According to r2SCAN+U, Li5Fe2O7 (space group P-1) has an atomic volume of 8 Å^3/atom.
At the r2SCAN+rVV10 level, K2Mn2OS2 (space group I4/mmm) shows an atomic volume of 20 Å^3/atom.
At the r²SCAN level, K3Ba3Bi2Sb (space group Imm2) shows an atomic volume of 48 Å^3/atom.
At the r2SCAN+U+rVV10 level, CdFeI4 (space group I-4) shows an atomic volume of 39 Å^3/atom.
According to r²SCAN, CoTi4S8 (space group C2/m) has an atomic volume of 18 Å^3/atom.
At the HSE06 level, Bi2TcO5 (space group C2/m) shows an atomic volume of 15 Å^3/atom.
At the HSE06 level, Fe2IrTcO8 (space group P2) shows an atomic volume of 10 Å^3/atom.
According to PBE0, scheelite-type hafnium silicate (space group I4_1/a) has an atomic volume of 10 Å^3/atom. When HfSiO4 (I41/amd) is measured, the volume is 10.73 Å³/atom (diffraction).
At the r²SCAN level, CrSBr (chromium sulfide bromide) (space group Pmmn) shows an atomic volume of 24 Å^3/atom.
At the r2SCAN+rVV10 level, Cs2BaS2 (space group R-3m) shows an atomic volume of 40 Å^3/atom.
According to r²SCAN, AlPO4 (aluminum phosphate) (space group I-43m) has an atomic volume of 21 Å^3/atom. When AlPO4 (P3221) is measured, the volume is 12.88 Å³/atom (298 K, diffraction).
According to r2SCANh, δ-lithium aluminate has an atomic volume of 8 Å^3/atom. In experiments on LiAlO2 (P41212), the volume is 10.52 Å³/atom (diffraction).
At the PBE level, V4Cr3Sn (space group Im-3m) shows an atomic volume of 14 Å^3/atom.
At the r²SCAN level, Rb2KBF6 (space group Fm-3m) shows an atomic volume of 14 Å^3/atom.
At the r²SCAN level, K2Ge2O5 (potassium digermanate) (space group R3) shows an atomic volume of 18 Å^3/atom.
According to r²SCAN, NaCu2F6 (space group C2/c) has an atomic volume of 11 Å^3/atom.